Crystal; Symmetry; System; Theory; Remark; Result; measured
LiKSO4; I-4, #82; constrained to the LiAgSO4 lattice; DFT-PBEsol; -; calculated direct gap Eg,dir 5.996 eV; -
O2ClF; Cc, #9; -; DD-RSH-CAM; -; calculated direct gap Eg,dir 9.488 eV; -
AgCNSe; Pnnm; +2.4% biaxial strain in the (010) plane; WC; -; calculated direct gap Eg,dir 2.069 eV; -
carbon dioxide-I; -; -; HSE06+D3; -; calculated direct gap Eg,dir 8.572 eV; -
Rb2LiBiF6; Fm-3m, #225; -; MGGAC; -; calculated direct gap Eg,dir 5.960 eV; -
sillimanite (Al2SiO5); -; -; hybrid DFT (HSE06); -; "calculated direct gap Eg,dir 7.257 eV; median of the optical transition energies 15.19 eV"; band gap 9.1 eV (single crystal, XPS valence edge plus core-level electron energy loss onset)
Mg3Be4S3Te4; R3m, #160; -; DFT (r2SCAN); -; calculated direct gap Eg,dir 1.607 eV; -
InSbSe3; P3m1, #156; -; HSE06+D3(BJ); -; "calculated direct gap Eg,dir 0.893 eV; hole conductivity effective mass (directional harmonic mean) 0.526 m0"; InSbSe3 (Pnma): band gap 0.92 eV (optical measurement)
Al2NP; R3m, #160; under an applied pressure of 6 GPa; hybrid DFT (HSE06); -; calculated direct gap Eg,dir 0.332 eV; -
3R-silver indium oxide; -; -; hybrid DFT (HSE06); -; calculated direct gap Eg,dir 2.539 eV; smallest direct gap 3.0 eV (3-layer polytype, powder, diffuse reflectance)
SiSSe; P21/c; -2% uniaxial strain along [001]; LC-ωPBE; -; "calculated direct gap Eg,dir 8.907 eV; median of the optical transition energies 13.04 eV"; -
CH7N7O4; Pc, #7; -; HSE06+D3; -; calculated direct gap Eg,dir 3.940 eV; -
Cd2InVAs4; I-4, #82; under biaxial strain of +0.75% in the (001) plane; hybrid DFT (HSE06); doubtful: the k-points may have missed a band edge, or a crossing of bands; calculated direct gap Eg,dir 0.981 eV; -
Y3GaSe4S2; P1; +2.4% biaxial strain in the (001) plane; DFT-PBEsol; -; calculated direct gap Eg,dir 1.472 eV; -
Ba2SnTe3; C2/c; -0.75% biaxial strain in the (001) plane; hybrid DFT (HSE06); -; "calculated direct gap Eg,dir 2.308 eV; strain energy per atom 0.272 meV/atom; average in-plane stress (tensile positive) -0.466 GPa"; -
AsInPbCl6; P312, #149; constrained to the ScInPbCl6 lattice; r²SCAN0; -; calculated direct gap Eg,dir 3.747 eV; -
KAlSe2; I-42d; at 8 GPa; MN15; -; calculated direct gap Eg,dir 5.189 eV; -
C10H8N2S2; P21/c, #14; under an applied pressure of 4 GPa; HISS; -; "calculated direct gap Eg,dir 3.711 eV; hole conductivity effective mass (directional harmonic mean) 1.111 m0"; -
PbSrTi2O6; P4/mmm, #123; under an applied pressure of 2 GPa; hybrid DFT (HSE06); -; calculated direct gap Eg,dir 3.391 eV; -
ordered CdSe0.5Te0.5; P3m1, #156; -; MGGAC; -; calculated direct gap Eg,dir 1.372 eV; -
Rb2Cu2TiS4; P42/mcm; -; hybrid DFT (HSE06); -; calculated direct gap Eg,dir 3.026 eV; -
Al6Sb5As; Cm, #8; -; DFT (r2SCAN); -; calculated direct gap Eg,dir 1.483 eV; -
C3H6MoN2O6; P21/m, #11; under an applied pressure of 4.5 GPa; hybrid DFT (HSE06); -; calculated direct gap Eg,dir 3.808 eV; -
BeMnS2; I-42d, #122; -; DFT (LDA); -; calculated direct gap Eg,dir 1.354 eV; -
C2HgN2; I-42d, #122; -; HSE06+D3; -; "calculated direct gap Eg,dir 6.488 eV; hole conductivity effective mass (directional harmonic mean) 2.267 m0"; -
WSe2 (tungsten diselenide); P-6m2, #187; -; DD-r²SCANH; -; calculated direct gap Eg,dir 2.162 eV; WSe2 (2H, P63/mmc): smallest direct gap 1.78 eV (single crystal, 117 K, A exciton series limit, n = 2 to 5, thickness above 200 nm, exciton absorption series)
InGaZnO4 (IGZO); R3m, #160; +1.5% (10-10) biaxial strain, out-of-plane dimension fixed; mBJ; -; calculated direct gap Eg,dir 2.812 eV; unstrained InGaZnO4 (R-3m): band gap 3.27 eV (powder, optical gap)
InGa6As6Sb; R3m, #160; under an applied pressure of 8 GPa; SOGGA11-X; -; calculated direct gap Eg,dir 2.545 eV; -
ZrSe2O6; P-3m1; -3% biaxial strain in the (0001) plane; DSH; -; calculated direct gap Eg,dir 6.761 eV; -
SrTa2O6 (strontium metatantalate); C2/m, #12; -; PBE0; -; calculated direct gap Eg,dir 6.507 eV; SrTa2O6 (orthorhombic, Pnma): band gap 4.4 eV
Ge2ZrF8; C2/m; -0.5% uniaxial strain along [010]; rev-vdW-DF2; -; calculated direct gap Eg,dir 4.522 eV; -
Cs3AsS4 (cesium tetrathioarsenate); I-43m, #217; -; hybrid DFT (HSE06); -; "calculated direct gap Eg,dir 3.488 eV; hole conductivity effective mass (directional harmonic mean) 2.614 m0"; -